| Crystal | Space group | Case | Functional | Result | experiment |
|---|---|---|---|---|---|
| rhombohedral Ti₂Pt₂GeSi | R3m, No. 160 | [0001] axis strained by -2.25%, remaining dimensions unchanged | GW (G₀W₀@r²SCAN) | calculated direct gap E_g,dir 1.804 eV | - |
| orthorhombic Ru₃Ir | Pmm2, No. 25 | fixed Ru₃Ni cell | r²SCAN | avg. NN distance r_NN 2.588 Å; mean Ir-site bond distance (CN = 12) 2.631 Å | - |
| Ta2WMoN4 | Amm2 | - | PBEsol | room-temperature resistivity 25.1 μΩ·cm | - |
| trigonal AlSiP | P3m1, No. 156 | -4.5% (0001) biaxial strain, out-of-plane dimension fixed | r²SCAN | calculated E_g 0.75 eV | - |
| cubic BeO | F4̄3m, No. 216 | - | PET-OMat-S+D3(BJ) (machine-learned potential) | lattice thermal conductivity at room temperature, averaged over x, y and z 342.4 W/m-K; κ_l,avg (300 K, no isotope scattering) 350.1 W/m-K | BeO (alpha, P63mc): thermal conductivity 2.72 W/(cm K) (300 K) |
| orthorhombic ScPt | Cmcm, No. 63 | - | SevenNet-l3i5 (machine-learned potential) | lowest optical phonon frequency at Γ (imaginary shown as negative) 63.80 cm^-1 | - |
| trigonal GaBNSb | P3m1, No. 156 | - | PBEsol | mean density of states in a window of roughly ±0.2 eV centred on E_F 0.138 states/eV per atom; Voigt–Reuss–Hill shear modulus 64.58 GPa; Young's modulus E in the Hill approximation 162.1 GPa; stiffness matrix element C11 212.1 GPa; stiffness matrix element C12 75.76 GPa; stiffness matrix element C13 36.48 GPa | - |
| MgZnSe2 | R3m | -3.6% biaxial strain in the (0001) plane | RS-DDH | calculated direct gap E_g,dir 2.947 eV | - |
| ZnTe | P6422 | +1.5% uniaxial strain along [0001] | LDA | average volume per atom 24.8 Å^3/atom | unstrained ZnTe (F-43m): volume 28.22 Å³/atom (diffraction) |
| rhombohedral SrMgC₂O₆ | R3̄, No. 148 | - | PBEsol | average volume per atom 11.4 Å^3/atom | - |
| rhombohedral BaSb₂B₂O₇ | R32, No. 155 | - | PBEsol | incompressibility 82 GPa | - |
| orthorhombic LaYMo₂N₆ | Amm2, No. 38 | -2.25% (010) biaxial strain, out-of-plane dimension fixed | PBEsol | calculated E_g 0.72 eV | - |
| rhombohedral Al₆GaP₃As₄ | R3m, No. 160 | - | HSE06 | average electron effective mass 0.33 mₑ | - |
| rhombohedral InAl₃As₂Sb₂ | R3m, No. 160 | - | HSE06 | calculated direct gap E_g,dir 1.086 eV | - |
| 2H-SiC | P6₃mc, No. 186 | uniaxially strained by +0.5% along [112̄0] | PBEsol | calculated E_g 2.12 eV | unstrained SiC (2H, P63mc): band gap 3.3 eV (indirect) |
| cubic ScAuGe | F4̄3m, No. 216 | - | MS2 | average volume per atom 20.0 Å^3/atom | ScAuGe (P63mc): volume 18.34 Å³/atom (diffraction) |
| LuSeF | P4/nmm | - | r²SCAN | average volume per atom 16.8 Å^3/atom | - |
| tetragonal AuIn₂ | I4/mcm, No. 140 | - | optB86b-vdW | average volume per atom 22.4 Å^3/atom | AuIn2 (Fm-3m): volume 22.91 Å³/atom (diffraction) |
| rhombohedral SrTiF₆ | R3̄, No. 148 | - | RPA@r²SCAN | enthalpy of formation -3.75 eV/atom | - |
| hexagonal SrBaNI | P6̄m2, No. 187 | - | HSEsol | calculated E_g 2.46 eV | - |
| cubic Cs₂AuCl | Fm3̄m, No. 225 | - | HSEsol | incompressibility 15 GPa | - |
| tetragonal RhCu | P4/nmm, No. 129 | - | LAK | enthalpy of formation 0.02 eV/atom | - |
| LaAu2Zn2B | P4/mmm | on the lattice of LaRh2Zn2B | WC | mean density of states in a window of roughly ±0.2 eV centred on E_F 0.544 states/eV per atom | - |
| AgPbBr3 | Pm | -1.2% biaxial strain in the (001) plane | HSE06 | calculated direct gap E_g,dir 3.457 eV | - |